First-principles data

Q: What does PET-MAD-S 1.6 (machine-learned potential) give for ScInAl2N4 (space group No. 115) (under biaxial strain of -1.2% in the (100) plane)?
A: The average κL at 300 K is 70.44 W/m·K, the 300 K lattice thermal conductivity (LTC) transverse to the c axis is 89.97 W/m·K, the c-axis phonon thermal conductivity κph at T = 300 K is 31.39 W/m·K and the direction-averaged lattice contribution to the thermal conductivity at 300 K with every element isotopically pure is 70.75 W/m·K.

Task: estimate the PET-OMAD-S (machine-learned potential) result for In2GaSbAs2 (space group No. 44).
Answer: average κL at 300 K 11.52 W/m·K and direction-averaged lattice contribution to the thermal conductivity at 300 K with every element isotopically pure 11.57 W/m·K

Task: estimate the PET-OMAD-S (machine-learned potential) result for defect chalcopyrite zinc indium selenide.
Answer: average κL at 300 K 3.865 W/m·K, 300 K lattice thermal conductivity (LTC) transverse to the c axis 3.720 W/m·K, c-axis phonon thermal conductivity κph at T = 300 K 4.155 W/m·K and direction-averaged lattice contribution to the thermal conductivity at 300 K with every element isotopically pure 3.921 W/m·K

Task: estimate the PET-OMAD-S (machine-learned potential) result for BaY2O4 (barium yttrium oxide) (space group No. 227) (under biaxial strain of +2.25% in the (110) plane).
Answer: average κL at 300 K 6.463 W/m·K and direction-averaged lattice contribution to the thermal conductivity at 300 K with every element isotopically pure 6.474 W/m·K
When unstrained BaY2O4 (Pnma) is measured, the thermal conductivity is 3.9 W/(m K) (polycrystal, 88% dense, 298 K, laser flash with Neumann-Kopp heat capacity).

Q: What does PET-OMAD-S (machine-learned potential) give for CaMg3Se4 (space group No. 221)?
A: The average κL at 300 K is 7.025 W/m·K and the direction-averaged lattice contribution to the thermal conductivity at 300 K with every element isotopically pure is 7.111 W/m·K.

Q: What does PET-OMat-S+D3(BJ) (machine-learned potential) give for Sc2In2AlN5 (space group No. 166) (pressure: 3 GPa)?
A: The average κL at 300 K is 10.12 W/m·K, the 300 K lattice thermal conductivity (LTC) transverse to the c axis is 10.93 W/m·K, the c-axis phonon thermal conductivity κph at T = 300 K is 8.491 W/m·K and the direction-averaged lattice contribution to the thermal conductivity at 300 K with every element isotopically pure is 10.12 W/m·K.

Q: What does PET-MAD-S 1.6 (machine-learned potential) give for ZrTiHf2O8 (space group No. 21)?
A: The average κL at 300 K is 6.511 W/m·K and the direction-averaged lattice contribution to the thermal conductivity at 300 K with every element isotopically pure is 6.531 W/m·K.

Q: What does PET-MAD-S 1.6+D3(BJ) (machine-learned potential) give for ScAl2N3 (space group No. 156) (pressure: 4 GPa)?
A: The average κL at 300 K is 95.45 W/m·K, the 300 K lattice thermal conductivity (LTC) transverse to the c axis is 119.6 W/m·K, the c-axis phonon thermal conductivity κph at T = 300 K is 47.07 W/m·K and the direction-averaged lattice contribution to the thermal conductivity at 300 K with every element isotopically pure is 95.53 W/m·K.

Q: What does DFT (r2SCAN) give for Mg3ZnO4 (space group No. 47) (pressure: 16 GPa)?
A: The average κL at 300 K is 37.78 W/m·K and the direction-averaged lattice contribution to the thermal conductivity at 300 K with every element isotopically pure is 40.25 W/m·K.

Task: estimate the DFT (PBEsol) result for Cd4Se3S (space group No. 215).
Answer: average κL at 300 K 8.521 W/m·K and direction-averaged lattice contribution to the thermal conductivity at 300 K with every element isotopically pure 8.801 W/m·K

Q: What does DFT (r2SCAN) give for Mg5ZnO6 (space group No. 155) (under biaxial strain of +1% in the (0001) plane)?
A: The average κL at 300 K is 27.12 W/m·K, the 300 K lattice thermal conductivity (LTC) transverse to the c axis is 20.95 W/m·K, the c-axis phonon thermal conductivity κph at T = 300 K is 39.48 W/m·K and the direction-averaged lattice contribution to the thermal conductivity at 300 K with every element isotopically pure is 27.96 W/m·K.

Task: estimate the PET-OMat-S (machine-learned potential) result for In2GaP3 (space group No. 156) (under biaxial strain of -1.5% in the (0001) plane).
Answer: average κL at 300 K 33.90 W/m·K, 300 K lattice thermal conductivity (LTC) transverse to the c axis 34.25 W/m·K, c-axis phonon thermal conductivity κph at T = 300 K 33.19 W/m·K and direction-averaged lattice contribution to the thermal conductivity at 300 K with every element isotopically pure 34.45 W/m·K

Task: estimate the PET-OMat-S (machine-learned potential) result for SiGeO4 (space group No. 109).
Answer: average κL at 300 K 23.76 W/m·K, 300 K lattice thermal conductivity (LTC) transverse to the c axis 20.39 W/m·K, c-axis phonon thermal conductivity κph at T = 300 K 30.49 W/m·K and direction-averaged lattice contribution to the thermal conductivity at 300 K with every element isotopically pure 24.41 W/m·K

Task: estimate the DFT (r2SCAN) result for β-gallium oxide (space group No. 12).
Answer: average κL at 300 K 18.57 W/m·K and direction-averaged lattice contribution to the thermal conductivity at 300 K with every element isotopically pure 18.77 W/m·K
In the lab, it shows a thermal conductivity of 21 W/(m K) (β).

Task: estimate the PET-OMat-S (machine-learned potential) result for GaAl2As3 (space group No. 44).
Answer: average κL at 300 K 37.17 W/m·K and direction-averaged lattice contribution to the thermal conductivity at 300 K with every element isotopically pure 37.62 W/m·K

Q: What does DFT (r2SCAN) give for GaCuO2 (space group No. 12)?
A: The average κL at 300 K is 38.65 W/m·K and the direction-averaged lattice contribution to the thermal conductivity at 300 K with every element isotopically pure is 39.44 W/m·K.

Task: estimate the PET-MAD-S 1.6+D3(BJ) (machine-learned potential) result for CsCu3O2 (space group No. 164).
Answer: average κL at 300 K 1.572 W/m·K, 300 K lattice thermal conductivity (LTC) transverse to the c axis 1.939 W/m·K, c-axis phonon thermal conductivity κph at T = 300 K 0.838 W/m·K and direction-averaged lattice contribution to the thermal conductivity at 300 K with every element isotopically pure 1.582 W/m·K

Q: What does DFT (r2SCAN) give for zinc-blende cadmium telluride?
A: The average κL at 300 K is 6.629 W/m·K and the direction-averaged lattice contribution to the thermal conductivity at 300 K with every element isotopically pure is 6.781 W/m·K.
As measured, it has a thermal conductivity of 7.5 W/(m K) (300 K).

Q: What does PET-OMat-S (machine-learned potential) give for beta-silicon nitride ([0001] axis strained uniaxially by +1%)?
A: The average κL at 300 K is 150.3 W/m·K, the 300 K lattice thermal conductivity (LTC) transverse to the c axis is 106.3 W/m·K, the c-axis phonon thermal conductivity κph at T = 300 K is 238.2 W/m·K and the direction-averaged lattice contribution to the thermal conductivity at 300 K with every element isotopically pure is 156.9 W/m·K.
In experiments on unstrained Si3N4 (P63/m), the thermal conductivity is 30 W/(m K) (ceramic, hot-pressed, average of commercial grades) and the thermal conductivity is 69 W/(m K) (in the basal plane, 300 K). In experiments on unstrained Si3N4 (β, P63/m), the thermal conductivity is 180 W/(m K) (along c, individual grain in sintered ceramic, thermoreflectance microscopy).

Task: estimate the DFT (PBEsol) result for Mg2Zn3S4Se (space group No. 160) (remark: doubtful).
Answer: average κL at 300 K 11.19 W/m·K, c-axis phonon thermal conductivity κph at T = 300 K 5.818 W/m·K and direction-averaged lattice contribution to the thermal conductivity at 300 K with every element isotopically pure 11.72 W/m·K

Q: What does PET-OMAD-S (machine-learned potential) give for HgO (mercuric oxide) (space group No. 87) (remark: doubtful: it relaxed to a cell whose proportions differ from the given one's by over 8%)?
A: The average κL at 300 K is 2.179 W/m·K, the 300 K lattice thermal conductivity (LTC) transverse to the c axis is 2.666 W/m·K, the c-axis phonon thermal conductivity κph at T = 300 K is 1.205 W/m·K and the direction-averaged lattice contribution to the thermal conductivity at 300 K with every element isotopically pure is 2.183 W/m·K.

Task: estimate the DFT (PBEsol) result for La2S2Te (space group Immm) (remark: doubtful).
Answer: average κL at 300 K 3.124 W/m·K and direction-averaged lattice contribution to the thermal conductivity at 300 K with every element isotopically pure 3.148 W/m·K

Q: What does PET-OMAD-S (machine-learned potential) give for matlockite-type BaFBr (space group P4/nmm)?
A: The average κL at 300 K is 1.859 W/m·K, the 300 K lattice thermal conductivity (LTC) transverse to the c axis is 2.091 W/m·K, the c-axis phonon thermal conductivity κph at T = 300 K is 1.395 W/m·K and the direction-averaged lattice contribution to the thermal conductivity at 300 K with every element isotopically pure is 1.867 W/m·K.

Q: What does PET-OMat-S+D3(BJ) (machine-learned potential) give for chalcostibite CuSbS2 (space group Pnma) (-2.4% biaxial strain in the (100) plane)?
A: The average κL at 300 K is 3.738 W/m·K and the direction-averaged lattice contribution to the thermal conductivity at 300 K with every element isotopically pure is 3.754 W/m·K.
Experiment gives unstrained CuSbS2 (Pnma) a thermal conductivity of 1.5 W/(m K) (300 K).